DFT results

BaBi₅ in Immm, No. 71 was studied in r2SCAN, where its lattice parameter a equals 4.969 angstrom, its unit-cell parameter b equals 7.222 angstrom, its c-axis lattice parameter equals 11.80 angstrom, its ρ equals 9.274 g cm⁻³, its average nearest-neighbor distance ⟨d_NN⟩ equals 3.227 angstrom and its shortest interatomic distance d_min equals 3.061 angstrom. Ga5AlSb6 in Pmm2 was studied in r2SCAN, where its lattice parameter a equals 4.340 angstrom, its unit-cell parameter b equals 13.05 angstrom and its c-axis lattice parameter equals 6.130 angstrom. Within r2SCAN, Ga substituting for Zn in SrCa2ZnO4 in Cmcm (16.7% Ga) is found to have a lattice parameter a of 3.400 angstrom, a unit-cell parameter b of 11.44 angstrom, a c-axis lattice parameter of 11.70 angstrom, an average nearest-neighbor distance at the 4-coordinate dopant site of 1.888 angstrom and a lattice volume change on a per-atom basis of 1.045 %. wadsleyite-type zinc silicate was studied in HSE06, where its lattice parameter a equals 5.741 angstrom, its unit-cell parameter b equals 11.51 angstrom and its c-axis lattice parameter equals 8.422 angstrom. In experiments on it, a = 5.74, b = 11.507, c = 8.396 Å (diffraction, on the paper's own axes). ScAl₄N₅ in Cm, No. 8 was studied in r2SCAN, where its lattice parameter a equals 10.49 angstrom, its unit-cell parameter b equals 3.151 angstrom and its c-axis lattice parameter equals 7.769 angstrom. Pb2SSe in Pm was studied in PBEsol, where its lattice parameter a equals 6.014 angstrom, its unit-cell parameter b equals 5.998 angstrom and its c-axis lattice parameter equals 9.511 angstrom. ZrPdAg in P6₃/mmc, No. 194 was studied in r2SCAN, where its lattice parameter a equals 4.748 angstrom, its c-axis lattice parameter equals 5.556 angstrom, its ρ equals 9.356 g cm⁻³, its average nearest-neighbor distance ⟨d_NN⟩ equals 2.753 angstrom and its shortest interatomic distance d_min equals 2.741 angstrom. Niobium incorporated on the zirconium sublattice (next to 3 Ir and 4 P) in Zr₂IrP in P-1, No. 2 (1 of 16 replaced) was studied in r2SCAN, where its lattice parameter a equals 3.805 angstrom, its unit-cell parameter b equals 5.306 angstrom, its c-axis lattice parameter equals 7.580 angstrom, its average nearest-neighbor distance at the 7-coordinate dopant site equals 2.779 angstrom and its lattice volume change on a per-atom basis equals -0.839 %. Sodium incorporated on the hafnium sublattice in Hf₂TiInC in P2/m, No. 10 (1 of 12 replaced) was studied in r2SCAN, where its lattice parameter a equals 4.250 angstrom, its unit-cell parameter b equals 4.524 angstrom, its c-axis lattice parameter equals 4.490 angstrom, its average nearest-neighbor distance at the 2-coordinate dopant site equals 2.310 angstrom and its lattice volume change on a per-atom basis equals 0.268 %. Within r2SCAN, InGa₃AsSb₃ in Cm, No. 8 is found to have a lattice parameter a of 7.479 angstrom, a unit-cell parameter b of 4.319 angstrom, a c-axis lattice parameter of 14.30 angstrom, a ρ of 5.494 g cm⁻³, an average nearest-neighbor distance ⟨d_NN⟩ of 2.612 angstrom and an average distance from In to its 4 nearest neighbors of 2.765 angstrom. Within r²SCAN+D3(BJ), 1T-tantalum disulfide is found to have a lattice parameter a of 3.364 angstrom, a c-axis lattice parameter of 5.922 angstrom, a ρ of 7.011 g cm⁻³, an average nearest-neighbor distance ⟨d_NN⟩ of 2.465 angstrom and an average spacing between adjacent layers of 5.922 angstrom. Experiment gives it a = 3.36, c = 5.9 Å (octahedral coordination) and a density of 7.1 g/cm³ (1s, pycnometry). 3R-tantalum diselenide was studied in r²SCAN+D3(BJ), where its lattice parameter a equals 3.450 angstrom, its c-axis lattice parameter equals 19.30 angstrom, its ρ equals 8.489 g cm⁻³, its average nearest-neighbor distance ⟨d_NN⟩ equals 2.593 angstrom and its average distance from Ta to its 6 nearest neighbors equals 2.593 angstrom. Experimentally, it has a = 3.437 Å (3R) and a density of 8.6 g/cm³ (3R). Phosphorus incorporated on the selenium sublattice (next to 2 Ta and 1 W) in TaWS₃Se in P1, No. 1 (1 of 4 replaced) was studied in r²SCAN+D3(BJ), where its lattice parameter a equals 3.280 angstrom, its unit-cell parameter b equals 5.681 angstrom, its c-axis lattice parameter equals 12.81 angstrom, its average nearest-neighbor distance at the 3-coordinate dopant site equals 2.432 angstrom and its lattice volume change on a per-atom basis equals -0.425 %. Indium incorporated on the tin sublattice in Cd₂HfSnO₆ in R3, No. 146 (1 of 4 replaced) was studied in r2SCAN, where its lattice parameter a equals 5.542 angstrom, its c-axis lattice parameter equals 14.32 angstrom, its average nearest-neighbor distance at the 6-coordinate dopant site equals 2.152 angstrom and its lattice volume change on a per-atom basis equals 1.042 %. BaAu₃Si in P2₁/m, No. 11 was studied in r2SCAN, where its lattice parameter a equals 4.682 angstrom, its unit-cell parameter b equals 9.276 angstrom and its c-axis lattice parameter equals 5.238 angstrom. YRh₂NiSi₂ in Imma, No. 74 was studied in r2SCAN, where its lattice parameter a equals 7.129 angstrom, its unit-cell parameter b equals 9.068 angstrom and its c-axis lattice parameter equals 5.561 angstrom. Within HSE06, barite-type potassium fluoroborate is found to have a lattice parameter a of 8.728 angstrom, a unit-cell parameter b of 5.542 angstrom, a c-axis lattice parameter of 7.100 angstrom, a ρ of 2.435 g cm⁻³, an average nearest-neighbor distance ⟨d_NN⟩ of 1.624 angstrom and a shortest interatomic distance d_min of 1.388 angstrom. In experiments on KBF4 (Pnma), a = 8.659, b = 5.48, c = 7.03 Å (diffraction, on the paper's own axes) and the density is 2.498 g/cm³ (orthorhombic, 293 K). Within r2SCAN, Ge substituting for Hg in Cu2HgSnS4 in I-42m (1 in 4) is found to have a lattice parameter a of 5.611 angstrom, a c-axis lattice parameter of 10.88 angstrom, an average nearest-neighbor distance at the 4-coordinate dopant site of 2.609 angstrom and a lattice volume change on a per-atom basis of 0.357 %. Within r2SCAN, zinc incorporated on the thallium sublattice in KTlSe₃ in Cmc2₁, No. 36 (1 of 8 replaced) is found to have a lattice parameter a of 7.653 angstrom, a unit-cell parameter b of 10.28 angstrom, a c-axis lattice parameter of 7.629 angstrom, an average nearest-neighbor distance at the 2-coordinate dopant site of 2.472 angstrom and a lattice volume change on a per-atom basis of -1.013 %. Within r2SCAN, gallium incorporated on the germanium sublattice (6-fold site) in Ni₃Ge₂ in P2/c, No. 13 (1 of 12 replaced) is found to have a lattice parameter a of 3.797 angstrom, a unit-cell parameter b of 6.673 angstrom, a c-axis lattice parameter of 4.935 angstrom, an average nearest-neighbor distance at the 6-coordinate dopant site of 2.420 angstrom and a lattice volume change on a per-atom basis of -0.078 %. TaRhCuGa in F-43m, No. 216 was studied in r2SCAN, where its lattice parameter a equals 6.124 angstrom, its ρ equals 12.07 g cm⁻³, its average nearest-neighbor distance ⟨d_NN⟩ equals 2.652 angstrom and its shortest interatomic distance d_min equals 2.652 angstrom. α-Sr₂CuB₂O₆ was studied in PBEsol, where its lattice parameter a equals 5.738 angstrom, its unit-cell parameter b equals 8.774 angstrom and its c-axis lattice parameter equals 5.972 angstrom. In experiments on it, a = 5.707, b = 8.796, c = 6.027 Å (on the paper's own axes). Within HSE06, Na3Ba3Sb2Bi in P-62m is found to have a lattice parameter a of 8.566 angstrom, a c-axis lattice parameter of 5.081 angstrom, a ρ of 4.801 g cm⁻³, an average nearest-neighbor distance ⟨d_NN⟩ of 3.397 angstrom and an average distance from Ba to its 15 nearest neighbors of 3.975 angstrom. VRuCoGa in F-43m, No. 216 was studied in r2SCAN, where its lattice parameter a equals 5.873 angstrom, its ρ equals 9.202 g cm⁻³, its average nearest-neighbor distance ⟨d_NN⟩ equals 2.543 angstrom and its shortest interatomic distance d_min equals 2.543 angstrom.